Y2NiGe in Amm2; r2SCAN; E_form: -0.71 eV atom⁻¹
La2SnTe (lanthanum tin telluride) in I4_1/amd, No. 141, (001) surface plane; r2SCAN; specific surface energy: 0.54 J/m^2
(100)-oriented ordered ZnTe0.2Se0.8 surface in I-4m2, No. 119; band alignment in G0W0 (on r2SCAN's bands); E_vac − E_VBM at the G0W0 level: 6.55 eV; EA (G0W0, most stable surface): 4.14 eV
Nb4CoSi (niobium cobalt silicide) in P4/mcc, No. 124, (001) surface plane, spin-restricted; PBEsol; specific surface energy: 2.79 J/m^2
FeAsO4 in Pnma, No. 62; r2SCAN+U; maximum on-site magnetic moment: 3.96 μ_B; μ0M: 0.00 T; energy of the lowest non-ferromagnetic order relative to the ferromagnetic state: -36 meV per magnetic atom; vs measured: FeAsO4 (P21/c): ordered moment 4.01 μB (for Fe, 4.2 K, time-of-flight neutron powder diffraction)
Nb4GaSnC2 (niobium gallium tin carbide) in P-6m2, No. 187; r2SCAN; E_form: -0.54 eV atom⁻¹
Li2CoSnO4 (lithium cobalt tin oxide) in P2/m, No. 10; r2SCAN+U; density ρ: 5.34 g/cm^3; ΔE vs. competing phases: 17 meV atom⁻¹
Cu2Au in Cmcm, (151) surface; r2SCAN; specific surface energy: 1.31 J/m^2
CaCuSeF in P4/nmm; r2SCAN with spin-orbit coupling; energy gap from the r2SCAN meta-GGA with spin-orbit interaction: 1.77 eV
(011)-oriented monoclinic CuNb2O6 surface; r2SCAN; specific surface energy: 0.95 J/m^2
SrLaO2(O2) in Cm, No. 8, (11-1) surface plane; r2SCAN+rVV10; depth of the conduction band minimum below the vacuum level in semilocal DFT: 4.87 eV; semi-local DFT ionization potential (IP): 5.11 eV
Mg4Co4Ge4H in P-42m, No. 111; r2SCAN; net magnetic moment μ: 0.00 μ_B/atom
(110)-oriented AgCuZnGeTe4 surface in I-4, No. 82; r2SCAN; specific surface energy: 0.37 J/m^2
Sc5TaN6 (scandium tantalum nitride) in C2/m, No. 12, H(i); r2SCAN; binding energy for single-H insertion: -1.59 eV; partial atomic volume of a single added H atom: 3.7 Å³; ΔM_tot of the cell on adding one H atom: 0.00 μ_B
LaAg5F8 in I-4m2, Pb on La's site; r2SCAN, against HSE06's band edges; acceptor level above the VBM: 1.43 eV; deepest defect energy level (above the VBM or below the CBM, whichever is closer): 1.25 eV
βII-Li2ZnSiO4, spin-restricted; r2SCAN; volume: 10.1 Å³/atom
W9C4 (tungsten carbide) in R32, No. 155; r2SCAN; volume: 12.8 Å³/atom
(011)-oriented cuspidine-type La4Ga2O9 surface; r2SCAN; ionisation energy: 4.92 eV
intermetallic Mg2CrGa3 in Cmcm, No. 63; r2SCAN; net magnetic moment μ: 0.00 μ_B/atom
Li3Mg5GeSb3 in R3m, No. 160; HSE06; computed E_gap: 1.17 eV
(210)-oriented intermetallic TiW3 surface in Fm-3m, No. 225; r2SCAN; specific surface energy: 3.39 J/m^2
intermetallic YPt2Au3 in Imm2, No. 44; r2SCAN; degree of elongation of the equilibrium particle shape: 1.01; Wulff shape flatness: 1.1; ⟨γ⟩_Wulff: 1.26 J/m^2; formation energy of a 5 nm nanoparticle: -0.464 eV atom⁻¹; degree of sphericity of the equilibrium crystal habit: 0.96
(10-17)-oriented intermetallic SrCu2Ga surface in R-3m, No. 166; r2SCAN+rVV10; work function Φ: 3.29 eV
M-type LuTaO4; r2SCAN; separation between the STH level and the top of the valence band: 1.35 eV; EST (hole): 0.375 eV